crystal; space group; case; functional; remark; result; experimental value
FrRbCu2Te2; C2/m; -; r²SCAN; -; Γ-point frequency of the computational cell's topmost phonon branch 168.3 cm-1; -
Ba4Sn3O10; I4/mmm; -; PBEsol; -; compression modulus 130 GPa; -
LaZn2GaAl; Imm2; -; r²SCAN; -; intrinsic resistivity at 300 K 18.1 uOhm cm; -
CaLaRu2Sn2; P4mm; -; r²SCAN; -; ρλ along the c-axis 36.15 10⁻¹⁶ Ω m²; -
ZrTi2Ag; P4/mmm; -; EAM (force field); -; "shear modulus (VRH average) 28.70 GPa; VRH Young's modulus 78.56 GPa; C11 132.4 GPa; C12 68.37 GPa; C13 96.81 GPa; C33 110.4 GPa"; -
Y2CuGa; Fm-3m; -; LDA; without LO-TO splitting; maximum zone-center phonon frequency (no LO-TO splitting) 168 cm-1; -
CaIn2As2; R-3m; -; r²SCAN; -; calculated smallest valence-to-conduction band gap at the same k-point 0.205 eV; -
SrAl2SnO6; R-3; -; LDA; -; average electron effective mass 0.42 m_0; -
CdNiC2O6; R-3; +2% biaxial strain in the (0001) plane; TASK; -; largest local magnetic moment (spin contribution) 1.750 μ_B; -
hexagonal La2O3; P-3m1; -; r²SCAN; -; V/N 16.4 Å³ per atom; La2O3 (Ia-3): volume = 18.62 Å³/atom (diffraction)
hcp Ca; -; -; r²SCAN+D4; -; calculated E_gap 0.00 eV; Ca (phase not stated): band gap = 0 eV (metallic, no gap)
Rh3P3I5F; P31m; -; rVV10; -; "shear modulus (VRH average) 15.87 GPa; VRH Young's modulus 42.00 GPa; C11 93.76 GPa; C12 35.52 GPa; C13 17.41 GPa; C33 50.72 GPa"; -
SnWS2Te2; P-6m2; -; r²SCAN+rVV10; without LO-TO splitting; maximum zone-center phonon frequency (no LO-TO splitting) 359 cm-1; -
Be2Pb3S3Se2; R-3m; -; PBEsol; -; formation enthalpy -0.39 eV per atom; -
WAlS3O; P-1; -; PBEsol; -; "crystal density 5.170 g/cm3; average nearest-neighbor distance 2.178 angstrom; cell parameter a 5.378 angstrom; lattice parameter b 6.534 angstrom; lattice parameter c 6.730 angstrom; mean nearest-neighbour (NN) distance of oxygen for a coordination number of 3 2.191 angstrom"; -
NbWMo4; P-1; -; HSE06; -; calculated E_gap 0.00 eV; -
argutite (GeO2); -; -2.25% biaxial strain in the (110) plane, other dimensions held; PBEsol; -; "strain-induced change in total energy 21.49 meV/atom; ⟨σ∥⟩ (tension positive) -17.20 GPa"; -
ScTaAl4; F-43m; -; vdW-DF-cx; -; formation enthalpy -0.34 eV per atom; -
Sn4Ge3Pb3; R3m; -; HSE06; -; calculated E_gap 0.00 eV; -
PbNb2O6; C2/m; -; LDA+U; -; calculated smallest valence-to-conduction band gap at the same k-point 2.302 eV; -
NbMo2; Cmcm; at 6 GPa; HSE06; -; electronic density of states near the Fermi level (within about 0.2 eV) 0.384 states/eV per atom; -
Al4PAs2Sb; I-4; -; TM; -; formation enthalpy -0.32 eV per atom; -
Pd4Ni; I4/mmm; -; r²SCAN; -; V/N 14.2 Å³ per atom; -
InGaSb2; C222; -; r²SCAN; -; "cell parameter a 3.176 angstrom; lattice parameter b 7.992 angstrom; lattice parameter c 8.052 angstrom; crystal density 6.956 g/cm3; average nearest-neighbor distance 2.895 angstrom"; -
InAl3Se4; P63mc; at 1.5 GPa; HSE06+D3(BJ); -; calculated E_gap 1.44 eV; -
YSc2In3Se6; C2/m; -; SevenNet-0 (machine-learned potential); -; formation enthalpy -1.24 eV per atom; -
half-Heusler TiNiSn; F-43m; -; PBEsol; -; V/N 16.9 Å³ per atom; volume = 17.47 Å³/atom (diffraction)
rock-salt ScN; -; +1.5% uniaxial strain along [111]; LDA; without LO-TO splitting; maximum zone-center phonon frequency (no LO-TO splitting) 313 cm-1; ScN (Fm-3m): highest zone-centre phonon = 340.7 cm⁻¹ (film, spectroscopic ellipsometry)
Nb2MoO8; Cm; -; HSE06; -; V/N 13.9 Å³ per atom; -
Zn2HfO4; Imma; -; HISS; -; V/N 11.7 Å³ per atom; -
GaAlN2; P3m1; at 6 GPa; PBEsol; -; "wavenumber of the lowest-lying optical phonon at the Brillouin zone centre (negative if imaginary) 178.8 cm-1; directionally averaged lattice thermal conductivity κL at room temperature 194.5 W m-1 K-1; κph(300 K) perpendicular to the c axis 224.2 W m-1 K-1; isotopically pure lattice thermal conductivity κ_pure at room temperature, averaged over x, y and z 212.8 W m-1 K-1"; -
rock-salt InN; Fm-3m; -; PBEsol; -; electronic density of states near the Fermi level (within about 0.2 eV) 0.022 states/eV per atom; -